Compound  Symmetry  System  measured  Method  Remark  Result
stannite Cu2HgSiTe4  I-42m  -  -  AM05  -  cell volume per atom 28 Å3/atom
Li2BiVS6  R-3  -  -  DFT (PBEsol)  -  cell volume per atom 19 Å3/atom
Ta2W  Fmmm  +1.5% uniaxial strain along [100]  -  DFT (PBEsol)  -  longest W bond length in the first coordination shell 2.818 Å; ⟨ε⊥⟩ -0.517 %
PtPdNi2Si4  Pm  biaxially strained by -0.8% in the (001) plane  -  DFT (PBEsol)  -  density of states within about 0.2 eV of the Fermi energy 0.263 states/eV per atom; energy difference ΔE with respect to the unstrained lattice 1.594 meV atom⁻¹; average in-plane stress (tensile positive) -2.383 GPa
In2Al3As5  C2  -  -  DFT (PBEsol)  -  shortest As nearest-neighbour distance 2.456 Å; longest As bond length in the first coordination shell 2.635 Å
body-centered cubic titanium  -  -  volume 17.68 Å³/atom (298 K, diffraction)  RPBE  -  cell volume per atom 18 Å3/atom
4H-germanium  P63/mmc  (10-10)-plane biaxial strain: +3%, cell clamped out of plane  unstrained Ge (Fd-3m): highest zone-centre phonon 301 cm⁻¹ (Raman spectroscopy)  PET-MAD-S 1.6 (machine-learned potential)  without LO-TO splitting  highest phonon wavenumber at q = 0 (without LO–TO splitting) 272 cm^-1
InAlO3  R32  (0001)-plane biaxial strain: +1%, cell clamped out of plane  -  DFT (PBEsol)  -  conduction-band effective mass 0.25 m_e
ordered Ta0.5Nb0.5C  P-6  biaxially strained by -2.4% in the (0001) plane  -  r2SCAN+SOC  doubtful: the cell may not be fully relaxed  density of states within about 0.4 eV of the Fermi energy 0.416 states/eV per atom
In2Ag3Ge2  C2/m  -  -  DFT (PBEsol)  doubtful: it includes the strain energy of another functional's geometry  formation energy per atom 0.1 eV atom⁻¹
ordered WSe0.5Te1.5  P3m1  -  -  DFT-LDA  without LO-TO splitting  highest phonon wavenumber at q = 0 (without LO–TO splitting) 277 cm^-1
calcite-type gallium borate  R-3c  biaxially strained by -3% in the (0001) plane  unstrained GaBO3 (R-3c): volume 8.53 Å³/atom (100 K, diffraction)  DFT (PBE)  -  cell volume per atom 9 Å3/atom
GeBiSbTe4  -  two-dimensional structure  -  DFT (PBE)  doubtful  E_vac − E_VBM 5.2 eV
L12 Pt3Fe  Pm-3m  -  Fe0.25Pt0.75 (alloy, Fm-3m): saturation moment per atom 0.94 μB (4.2 K, magnetization)  DFT (PBE)  not the ground state  magnetization M 1.1 μ_B/atom
ordered Al1.75In0.25NP  Cm  biaxially strained by +1% in the (010) plane  -  PET-MAD-S 1.6 (machine-learned potential)  -  cell volume per atom 16 Å3/atom
In2AlN3  R3  -  -  HSE06@PBE  -  theoretical band gap 1.7 eV
tungsten (W)  Im-3m  -  C44 160.7 GPa (single crystal, 300 K, adiabatic), Poisson's ratio 0.27 (polycrystal, 298 K), longitudinal speed of sound 5410 m/s, or 5.41 km/s (polycrystal, drawn), transverse speed of sound 2840 m/s (bcc), Debye temperature 400 K (bcc)  DFT (r2SCAN)  -  stiffness matrix element C44 147.1 GPa; νH 0.294; longitudinal sound speed in the polycrystalline material 5.290 km/s; transverse wave speed cT in a polycrystalline solid 2.860 km/s; θD^el 379.4 K
ordered InP0.2As0.6Sb0.2  R3m  -  -  SevenNet-l3i5 (machine-learned potential)  -  wavenumber of the lowest-lying optical phonon at the Brillouin zone centre (negative if imaginary) 27.17 cm^-1
CdHg5S6  Pm  -  -  PET-OMat-S (machine-learned potential)  -  modulus of rigidity (Hill average) 17.15 GPa; Hill-averaged Young's modulus 46.05 GPa; νH 0.343; longitudinal sound speed in the polycrystalline material 3.258 km/s; transverse wave speed cT in a polycrystalline solid 1.595 km/s; θD^el 178.1 K
Li3Ni2NbO6  C2/m  -  -  PBE+U  -  magnetization M 0.0 μ_B/atom
Eu4SrBr10  R-3m  -  -  PBE+U  -  magnetization M 1.9 μ_B/atom
HfPd2Te4Se2  P3m1  -  -  DFT (PBE)  -  density of states within about 0.2 eV of the Fermi energy 0.486 states/eV per atom
ordered SnS0.5Se0.5  Pmn21  -  -  DFT-LDA  -  cell volume per atom 24 Å3/atom
Ca2RuSnO6  I4/m  -  -  DFT (PBEsol)  -  formation energy per atom -2.1 eV atom⁻¹